When Cr3B4 (Immm) is measured, the formation enthalpy is -281.2 kJ/mol (orthorhombic, 298 K). Calculations on Cr3B4 in Immm with optB86b-vdW yield a formation energy per atom of -0.46 eV per atom.
Experimentally, Ni3Sn4 (C2/m) has a formation enthalpy of -168 kJ/mol (298 K). With r2SCAN+rVV10, we obtain for Ni3Sn4 in C2/m a formation energy per atom of -0.21 eV per atom.
In experiments on Y2O3 (Ia-3), the formation enthalpy is -1905.3 kJ/mol (298 K). With revPBE, we obtain for cubic Y2O3 in Ia-3 a formation energy per atom of -3.42 eV per atom.
As measured, Cu2ZnSnSe4 (I-4) has a formation enthalpy of -392 kJ/mol (calorimetry of direct synthesis from the elements). Calculations on stannite-type Cu2ZnSnSe4 with PBE0 yield a formation energy per atom of -0.53 eV per atom.
In experiments on Ni2SiO4 (Fd-3m), the formation enthalpy is -1390 kJ/mol (powder, 298.15 K). Calculations on gamma-Ni2SiO4 with HSE06 yield a formation energy per atom of -2.10 eV per atom.
Calculations on Cs2In2(Te4O10)(TeO3)2 in P-1 with B3LYP yield a formation energy per atom of -1.28 eV per atom.
In experiments on LiZnN (F-43m), the formation enthalpy is -0.475 eV/atom (powder, high-temperature oxide melt drop solution calorimetry). With optB88-vdW, we obtain for half-Heusler LiZnN a formation energy per atom of -0.42 eV per atom.
Calculations on Na2Ti2As2O in I4/mmm with LDA yield a formation energy per atom of -1.37 eV per atom.
Calculations on Gd(NO3)(OH)2 in P2_1 with rVV10 yield a formation energy per atom of -1.61 eV per atom.
Calculations on BaZnP2O7 in P-1 with r2SCAN+D3 yield a formation energy per atom of -2.66 eV per atom.
When CrN (Fm-3m) is measured, the formation enthalpy is -117.2 kJ/mol (298 K). Calculations on cubic CrN with r²SCAN yield a formation energy per atom of -0.86 eV per atom.
With BLYP, we obtain for ZrIr in Pm-3m a formation energy per atom of -0.90 eV per atom.
With HSE06, we obtain for vacancy-ordered double perovskite Cs2SnBr6 in Fm-3m a formation energy per atom of -1.38 eV per atom.
In experiments on K2Mn(SO4)2(H2O)2 (phase not stated), the formation enthalpy is -743.7 kcal/mol (298 K). Calculations on K2Mn(SO4)2·2H2O in P-1 with optB88-vdW yield a formation energy per atom of -1.57 eV per atom.
With vdW-DF2, we obtain for LaCuOTe in P4/nmm a formation energy per atom of -2.02 eV per atom.
Calculations on LiSrBO3 in P2_1/c with r2SCAN+D3 yield a formation energy per atom of -2.90 eV per atom.
With GGA-PBE, we obtain for LaAl in Cmcm a formation energy per atom of -0.41 eV per atom.
As measured, Co2MnSi (Fm-3m) has a formation enthalpy of -169 kJ/mol (at 298 K, by direct synthesis calorimetry). With revTPSS, we obtain for L21 Co2MnSi a formation energy per atom of -0.55 eV per atom.
In experiments on Li2WO4 (R-3), the formation enthalpy is -1603 kJ/mol. With r2SCAN+rVV10, we obtain for Li2WO4 in R-3 a formation energy per atom of -2.42 eV per atom.
Measurements on Cu2ZnSnS4 (I-4) find a formation enthalpy of -468 kJ/mol, or -0.606 eV per atom (at 298 K, by reaction calorimetry from simple sulphides). Calculations on kesterite-type Cu2ZnSnS4 with SCAN yield a formation energy per atom of -0.55 eV per atom.
Calculations on cubic Laves phase ZrV2 with revPBE+D3 yield a formation energy per atom of 0.08 eV per atom.
With r2SCANh, we obtain for cristobalite-type BPO4 in I-4 a formation energy per atom of -2.51 eV per atom.
In the lab, OsO4 (C2/c) shows a formation enthalpy of -0.799 eV/atom (298 K). Calculations on OsO4 in C2/c with rev-vdW-DF2 yield a formation energy per atom of -1.05 eV per atom.
Experiment gives TiH2 (Fm-3m) a formation enthalpy of -144 kJ/mol (cubic, 298 K). Calculations on cubic TiH2 with rev-vdW-DF2 yield a formation energy per atom of -0.52 eV per atom.